{"formula": "GeF₄ (germanium tetrafluoride)", "sg": "I4̄3m", "case": "at 2 GPa", "lab value": "GeF4 (I-43m) at ambient pressure: volume = 16.50 Å³/atom (diffraction)", "xc": "r2SCAN+D3(BJ)", "remark": "doubtful: two programs disagree under rev-vdW-DF2", "volume per atom [Å^3/atom]": 13}
{"formula": "Nb₅Ni₂", "sg": "I4/mmm", "case": "at 8 GPa", "xc": "PET-MAD-S 1.6 (machine-learned potential)", "volume per atom [Å^3/atom]": 15}
{"formula": "Ba₂FePtO₆", "sg": "Fm3̄m", "xc": "MACE-MPA-0 (machine-learned potential)", "volume per atom [Å^3/atom]": 13}
{"formula": "ScGe₂SbTe₅", "sg": "P3m1", "xc": "r2SCAN+rVV10", "volume per atom [Å^3/atom]": 29}
{"formula": "V₂Cr₃", "sg": "I4/mmm", "case": "-2% biaxial strain in the (001) plane", "xc": "r²SCAN", "volume per atom [Å^3/atom]": 12}
{"formula": "K₂MgBr₂Cl₂", "sg": "I4/mmm", "xc": "r²SCAN", "volume per atom [Å^3/atom]": 29}
{"formula": "TiW2Al6", "sg": "C222", "case": "at 12 GPa", "xc": "EAM (force field)", "volume per atom [Å^3/atom]": 16}
{"formula": "MgCd₂Zn₆", "sg": "C2/m", "xc": "PBEsol", "volume per atom [Å^3/atom]": 17}
{"formula": "POI₃", "sg": "Pmn2₁", "case": "+1.5% uniaxial strain along [001]", "xc": "PBEsol+D3", "remark": "doubtful: it relaxed to a cell whose proportions differ from the given one's by over 8%", "volume per atom [Å^3/atom]": 32}
{"formula": "lonsdaleite (carbon)", "sg": "P6₃/mmc", "lab value": "volume = 5.56 Å³/atom (diffraction)", "xc": "PET-MAD-S 1.6 (machine-learned potential)", "volume per atom [Å^3/atom]": 6}
{"formula": "TiIr₂", "sg": "Pnma", "xc": "r²SCAN", "volume per atom [Å^3/atom]": 15}
{"formula": "Cu₅WSi₄", "sg": "P4/mmm", "xc": "HSE12s", "volume per atom [Å^3/atom]": 13}